DFT results

HSEsol predicts that Na₃Sn₂ClF₆ [R3̄c, No. 167] has a calculated smallest direct band-gap energy E_g,dir of 4.38 eV.
PBE gives FeB-type YNi a lattice constant a of 7.138 Å, a unit cell dimension b of 4.145 Å and a c lattice constant of 5.487 Å. As measured, it has a = 7.156, b = 4.124, c = 5.515 Å (diffraction, on the paper's own axes).
vdW-DF2 predicts that xenotime holmium phosphate (remark: 4f levels left out) has a calculated smallest direct band-gap energy E_g,dir of 5.58 eV.
DD-r²SCANH predicts that rock-salt PbTe [Fm-3m] (on the r2SCAN+rVV10 structure) has a calculated smallest direct band-gap energy E_g,dir of 1.19 eV. In the lab, PbTe (Fm-3m) shows a smallest direct gap of 0.32 eV (rocksalt, 300 K, direct).
PBE0 predicts that diaoyudaoite (sodium beta-alumina) has a calculated band gap of 7.2 eV. Measurements on it find a band gap of 6.0 eV (β-alumina).
r²SCAN+D3 gives cubic SrF2 [Fm-3m] a highest zone-center phonon frequency with LO-TO splitting of 392 cm⁻¹ and a LO phonon frequency at Γ of 392 cm⁻¹. Experimentally, SrF2 (Fm-3m) has a zone-centre LO phonon of 366 cm⁻¹ (fluorite).
HSE06+D3 predicts that CsCl-type LuIr has an Ir spin magnetic moment m_s of 0.00 μB.
PBE gives NaBa2Cu3S5 [C2/m] a ΔE_f of -1.0 eV/atom.
RPBE gives cesium-I a magnetization M of 0.0 Bohr magnetons per atom.
optB86b-vdW gives rock-salt silver fluoride [Fm3̄m, No. 225] (remark: the same as its TO mode, since it is a metal in this method) a LO phonon frequency at Γ of 186 cm⁻¹. Measurements on it find a zone-centre LO phonon of 9.6 THz (NaCl structure).
r²SCAN+rVV10 predicts that LiClO4 [Pnma] has an atomisation energy per atom of 3.09 eV/atom.
r²SCAN+D3 predicts that β-NaFeO2-type lithium thioindate has a calculated band gap of 2.8 eV. In the lab, it shows a band gap of 3.59 eV (298 K).
PBE+D3 predicts that MnNb2O6 [Pbcn] (remark: D3 may have made this false) has an atomic volume of 12 Å³/atom. Measurements on it find a volume of 11.73 Å³/atom (diffraction).
BLYP gives sodium triborate [P2₁/c, No. 14] an atomic volume of 12 Å³/atom. When NaB3O5 (P21/c) is measured, the volume is 11.12 Å³/atom (diffraction).
vdW-DF2 predicts that A15 Zr₃Au has an atomic volume of 23 Å³/atom. Experimentally, it has a volume of 20.64 Å³/atom (diffraction).
B3LYP gives chalcopyrite silver indium selenide a calculated smallest direct band-gap energy E_g,dir of 1.08 eV. Experiment gives it a band gap of 1.19 eV (optical transmission edge).